First-principles data

rev-vdW-DF2 run on CsTaI6 (R-3) finished: mean atomic volume = 40.6 Å^3/atom
r2SCAN+rVV10 run on α-SnSe (Pnma) finished: mean atomic volume = 26.9 Å^3/atom; vs experimental value: SnSe (Fm-3m): volume 27.27 Å³/atom (diffraction)
r2SCAN+rVV10 run on mackinawite (FeS) finished: mean atomic volume = 18.4 Å^3/atom; vs experimental value: volume 17.03 Å³/atom (298 K, diffraction)
vdW-DF-cx run on LaRhI (P-3m1) finished: mean atomic volume = 31.0 Å^3/atom
r²SCAN run on Th3CoNi2In3 (P-62m), no spin finished: mean atomic volume = 21.4 Å^3/atom
r²SCAN run on Ta3Fe5B2 (P4/mbm) finished: formation energy = -0.26 eV atom⁻¹
r2SCAN+U+rVV10 run on VMoO5 (P4/n) finished: net spin moment = 0.00 μB/atom
r²SCAN run on TiPtAl2 (Cmcm) finished: mass density = 7.68 g/cm3, signed distance to the hull of all other phases (positive above) = 85 meV/atom, energy of cohesion = 5.20 eV atom⁻¹, electronic DOS g(E_F) = 0.37 per eV per atom
r²SCAN run on Na2Sr2MnTe4 (P42/mmc) finished: formation energy = -1.40 eV atom⁻¹
the learned potential PET-MAD (on structures that it relaxed and DFT didn't) run on NaAg4GaO4 (C2221), ion: Ag, by: vacancy finished: Ag vacancy migration barrier from a machine-learned potential = 0.49 eV, Ag vacancy migration barrier for 3D diffusion (machine-learning potential) = 0.52 eV
r2SCAN+U run on CoF3 (P4/mbm) finished: maximum atomic magnetic moment μ_max = 3.09 μB, net magnetization = 0.00 T, energy change from FM to the most stable non-FM ordering = -219 meV per magnetic atom; vs experimental value: CoF3 (rhombohedral VF3 type, R-3c): ordered moment 4.4 μB (for Co, neutron diffraction)
r²SCAN run on LiF (Fm-3m) finished: bulk elastic modulus = 78 GPa; vs experimental value: bulk modulus 66.5 GPa (ultrasonic)
r2SCAN+U run on RbCrF4 (P4/mmm) finished: mass density = 3.77 g/cm3, signed distance to the hull of all other phases (positive above) = 9 meV/atom
a Pourbaix diagram (r2SCAN, with tabulated energies of ions and oxides) run on NaMo3Se3 (P63/m) finished: mole fraction of constituent elements other than O and H leached or evolved as gas at 0 V, pH 0 = 36 %, volume ratio of oxygen-containing solid products to the parent phase at pH 0 and 0 V = 0.0, energy above the Pourbaix hull at pH = 0 and E = 0 V = 0.51 eV atom⁻¹
r²SCAN run on UTiB4 (P6/mmm) finished: mean atomic volume = 9.8 Å^3/atom
r2SCAN+D4 run on (SeS7)2(I2) (P-1) finished: mean atomic volume = 30.1 Å^3/atom
r²SCAN run on Hf6Ni8Be15 (Fm-3m) finished: formation energy = -0.42 eV atom⁻¹
r²SCAN run on BaZnSbF (P4/nmm) finished: mass density = 5.89 g/cm3, signed distance to the hull of all other phases (positive above) = -22 meV/atom, energy of cohesion = 3.74 eV atom⁻¹, electronic DOS g(E_F) = 0.07 per eV per atom
r²SCAN run on MgCdFe2S5 (P3m1) finished: formation energy = -0.77 eV atom⁻¹
r²SCAN run on KOsMoBr6 (P3m1) finished: mass density = 4.56 g/cm3, signed distance to the hull of all other phases (positive above) = 177 meV/atom, energy of cohesion = 3.20 eV atom⁻¹
r²SCAN run on InAl3O6 (Cm) finished: net spin moment = 0.00 μB/atom
PBE run on NaAlSiS4 (I-4) finished: mass density = 2.09 g/cm3, energy of cohesion = 4.03 eV atom⁻¹
rev-vdW-DF2 run on LaTe3 (Cmcm) finished: net spin moment = 0.00 μB/atom
r2SCAN with independent particles and r2SCAN's gap run on CoSbS (P213), gap: own, wavelength: 589, thickness: 500 finished: ε_∞ (IPA) = 20.58
r2SCAN+U fit to orders run on Fe3VO6 (R-3), transition: Curie finished: Curie-Weiss temperature from energy mapping = -846 K, spin-wave bandwidth from exchange constants fitted to magnetic orderings = 217 meV, spin-wave stiffness D from energy mapping = 1127 meV Å²
r2SCAN+U run on RbMnCl3 (Imma) finished: formation energy = -1.88 eV atom⁻¹; vs experimental value: RbMnCl3 (hexagonal, hexagonal BaTiO3 type, P63/mmc): formation enthalpy -224.7 kcal/mol (298 K, solution calorimetry)
r²SCAN run on AgTiF6 (I4/mmm) finished: maximum atomic magnetic moment μ_max = 0.65 μB, net magnetization = 0.00 T, energy change from FM to the most stable non-FM ordering = -1.3 meV per magnetic atom
r²SCAN run on CaVHO2 (C2/c) finished: mass density = 3.92 g/cm3, energy of cohesion = 5.22 eV atom⁻¹
r2SCAN+U run on Li2NiAlO4 (P2/c) finished: mean atomic volume = 8.2 Å^3/atom
r2SCAN+rVV10 run on K6AuO2I (Fm-3m) finished: mass density = 3.45 g/cm3, signed distance to the hull of all other phases (positive above) = 16 meV/atom, energy of cohesion = 2.77 eV atom⁻¹
r²SCAN run on BaAgBS3 (P-6) finished: mass density = 3.60 g/cm3, signed distance to the hull of all other phases (positive above) = 48 meV/atom, energy of cohesion = 4.40 eV atom⁻¹
r2SCAN+rVV10 run on Pt2SeBr2 (I41/amd) finished: mean atomic volume = 33.3 Å^3/atom